Within r2SCAN meta-GGA, Na2YBiO4 [P2/m] is found to have a lowest optical phonon at the zone centre (negative if imaginary) of 35.42 cm⁻¹, a mean electronic relative permittivity of 4.183 and a long-wavelength refractive index (mean over directions) of 2.045.
Within HISS+SOC, rhombohedral Al5PAs3Sb [R3m] is found to have a theoretical band gap of 1.02 eV.
rhombohedral PtNiO3 [R-3] was studied in TASK, where its theoretical smallest direct gap equals 1.996 eV.
Within MS0, orthorhombic Ta3Mo [Immm] (at 8 GPa) is found to have a volume of 16.4 Å³/atom.
rhombohedral Al3InAs2Sb2 [R3m] (at 6 GPa) was studied in PET-OMAD-S (machine-learned potential), where its volume equals 25.0 Å³/atom.
Within PET-OMAD-S (machine-learned potential), tetragonal Zn4CaTe5 [I-4m2] (remark: doubtful: the cell is unstable against strain in DFT) is found to have an elastic constant C11 of 70.29 GPa, an elastic constant C12 of 19.30 GPa, an elastic constant C13 of 35.66 GPa, an elastic constant C33 of 64.28 GPa and an elastic constant C44 of -94.20 GPa.
monoclinic SnCu2MgSe3Te [Cm] was studied in r2SCAN+SOC, where its formation energy equals -0.54 eV/atom.
Within WC, tetragonal Li6SbAs [P4/nmm] (2 + 2 superlattice) is found to have a formation energy of -0.67 eV/atom.
Within DFT (PBEsol), monoclinic Zn3Mg3S2Te2Se2 [Cm] is found to have a shear modulus (Hill average) of 19.22 GPa, a Young's modulus (Hill average) of 51.36 GPa, a highest zone-centre vibration of the computed cell of 361.9 cm⁻¹, an energy of mixing from Mg3Zn3S2Te4 and Mg3Zn3S2Se4 in the Cm structure of 25.52 meV/atom, a Poisson's ratio (Hill average) of 0.336 and a longitudinal speed of sound in a polycrystal of 4.337 km/s.
Within HSE06 hybrid DFT, CdInPTe [R3m] is found to have a theoretical band gap of 0.56 eV.
Within DFT (PBEsol), Ca2Rh3Ni [R-3m] (+1% uniaxial strain along [1-100]) (remark: without LO-TO splitting) is found to have a highest zone-center phonon of 266 cm-1.
Measurements on TiSi (Pnma) find a formation enthalpy of -159 kJ/mol. Within r2SCAN-L, B27 titanium monosilicide is found to have a formation energy of -0.71 eV/atom.
ScGe2TaO6 [Amm2] was studied in DFT (PBEsol), where its transverse speed of sound in a polycrystal equals 2.473 km/s and its elastic Debye temperature equals 350.1 K.
rhombohedral Zn5S3SeTe [R3m] was studied in r2SCAN meta-GGA (remark: without LO-TO splitting), where its highest zone-center phonon equals 334 cm-1.
InSn [I41/amd] was studied in r2SCAN meta-GGA, where its resistivity times mean free path, ρλ (in the basal plane) equals 7.994 10⁻¹⁶ Ω m² and its resistivity times mean free path, ρλ (along c) equals 7.296 10⁻¹⁶ Ω m².
Within MACE-MPA-0+D3(BJ) (machine-learned potential), AlIn3P2AsSb [P1] (+2% uniaxial strain along [010], other dimensions held) is found to have a lowest optical phonon at the zone centre (negative if imaginary) of 60.89 cm⁻¹.
Experiment gives AgNCO (R-3) a volume of 16.27 Å³/atom (diffraction). trigonal silver fulminate (AgNCO) was studied in AM05, where its volume equals 17.4 Å³/atom.
TiNbRu3Ag [Amm2] was studied in MACE-MPA-0 (machine-learned potential), where its bulk modulus equals 210 GPa.
Within DFT (PBEsol), hexagonal SnZn2Ba2As [P-6m2] is found to have a resistivity times mean free path, ρλ (in the basal plane) of 13.18 10⁻¹⁶ Ω m², a resistivity times mean free path, ρλ (along c) of 111.1 10⁻¹⁶ Ω m², a Poisson's ratio (Hill average) of 0.287, a longitudinal speed of sound in a polycrystal of 3.436 km/s, a transverse speed of sound in a polycrystal of 1.878 km/s and an elastic Debye temperature of 204.7 K.
tetragonal InRb2H5 [I4mm] was studied in DFT-LDA (remark: doubtful: it includes the strain energy of another functional's geometry), where its formation energy equals -0.16 eV/atom.
LuHOSe [P21/m] was studied in HSE06 hybrid DFT, where its theoretical band gap equals 3.15 eV.
Within HISS+SOC, orthorhombic TlKSeS [Ima2] is found to have a theoretical smallest direct gap of 2.382 eV.
Within DFT (PBEsol), orthorhombic AuBaAs2 [Cmcm] is found to have a theoretical band gap of 0.00 eV.
tetragonal LiCsTe [P4/nmm] was studied in GW (G₀W₀@PBE), where its theoretical smallest direct gap equals 3.536 eV.
Within r2SCAN meta-GGA, tetragonal PbBeSb2 [I-42d] is found to have a formation energy of 0.05 eV/atom.
Measurements on Al2GaN3 (alloy, P63mc) find a band gap of 4.87 eV (film, optical transmittance and reflectance). Within HSE06 hybrid DFT, orthorhombic Al2GaN3 [Immm] (+1.5% biaxial strain in the (010) plane, other dimensions held) is found to have a theoretical band gap of 3.90 eV.
Within r2SCAN+D3(BJ), trigonal PtHf2S5Se [P3m1] (-1% uniaxial strain along [1-100]) is found to have a lattice constant a of 3.591 Å, a lattice constant c of 17.14 Å, a density of 6.822 g/cm³, a mean distance to the nearest neighbour of 2.494 Å, a shortest distance from Se to its first shell of neighbours of 2.641 Å and a longest distance from Se to its first shell of neighbours of 2.651 Å.
When unstrained Cu2ZnSnS4 (I-4) is measured, a = 5.419, c = 10.854 Å (powder, stoichiometric, cooled at 1 K/h). When unstrained Cu2ZnSnS4 (tetragonal, I-4) is measured, the density is 4.49 g/cm³. Within HSE06 hybrid DFT, tetragonal copper zinc tin sulfide [I-4] (+1% uniaxial strain along [001]) is found to have a lattice constant a of 5.432 Å, a lattice constant c of 10.98 Å, a density of 4.502 g/cm³, a mean distance to the nearest neighbour of 2.347 Å, a shortest distance from Cu to its first shell of neighbours of 2.333 Å and a longest distance from Cu to its first shell of neighbours of 2.338 Å.
Within rev-vdW-DF2, TaWTi2C4 [Pmm2] is found to have a theoretical band gap of 0.00 eV.
Within r2SCAN meta-GGA, Ni4AuAl3 [P4/mmm] is found to have a formation energy of -0.50 eV/atom.
Within DFT (PBEsol), orthorhombic Ti3HfZr2O2 [Imm2] is found to have a bulk modulus of 150 GPa.
tetragonal Al4NPSbAs [I-4] was studied in HSE06 hybrid DFT, where its volume equals 19.4 Å³/atom.